Computed values

Task: estimate the r2SCAN meta-GGA result for KFe8Sc15S32 [R-3m].
Answer: volume 21 Å³/atom

Q: What does r2SCAN meta-GGA give for RhIrSi2 [P21] (no spin)?
A: The volume is 13 Å³/atom.

Task: estimate the r2SCAN meta-GGA result for ReGe2 [Pnma].
Answer: volume 15 Å³/atom

Task: estimate the r2SCAN+U result for Mn2O(AsO4) [Pnnm].
Answer: volume 14 Å³/atom

Q: What does r2SCAN meta-GGA give for Rb3Y3Se4S2 [Cmcm]?
A: The volume is 30 Å³/atom.

Q: What does r2SCAN meta-GGA give for PdScO2 [R-3m]?
A: The volume is 13 Å³/atom.

Task: estimate the r2SCAN+U result for La23GdCu7AuO48 [Cm].
Answer: volume 15 Å³/atom

Task: estimate the r2SCAN+rVV10 result for Sn2GeO6 [P21/c].
Answer: volume 11 Å³/atom

Q: What does r2SCAN meta-GGA give for copper(I) hexafluoroarsenate [R-3] (spin-restricted)?
A: The volume is 13 Å³/atom.

Q: What does r2SCAN meta-GGA give for Lu2CdS4 [Fd-3m]?
A: The volume is 24 Å³/atom.
As measured, it has a volume of 23.41 Å³/atom (diffraction).

Task: estimate the r2SCAN meta-GGA result for SnGeO3 [R-3c].
Answer: volume 15 Å³/atom

Q: What does r2SCAN meta-GGA give for Pd2GeSb [P2_1/m]?
A: The volume is 19 Å³/atom.

Task: estimate the r2SCAN meta-GGA result for Ac3GeS2 [Immm].
Answer: volume 31 Å³/atom

Task: estimate the DFT (PBEsol) result for CoPt2 [P6_3mc].
Answer: volume 14 Å³/atom

Task: estimate the r2SCAN meta-GGA result for Ni4Zn6Si2H [Fd-3m].
Answer: volume 12 Å³/atom

Task: estimate the r2SCAN meta-GGA result for NaSc6OsI12 [R-3].
Answer: volume 35 Å³/atom

Task: estimate the r2SCAN meta-GGA result for Li2Al3AsS4 [P1].
Answer: volume 20 Å³/atom

Q: What does r2SCAN+rVV10 give for AlSiTe3 [P-31m]?
A: The volume is 29 Å³/atom.

Task: estimate the rev-vdW-DF2 result for SrIrPb2 [Cmcm].
Answer: volume 26 Å³/atom

Q: What does r2SCAN+rVV10 give for SrAu2F8 [P4/nnc]?
A: The volume is 15 Å³/atom.

Q: What does r2SCAN meta-GGA give for Be2SiC2 [P4_2/nmc]?
A: The volume is 8 Å³/atom.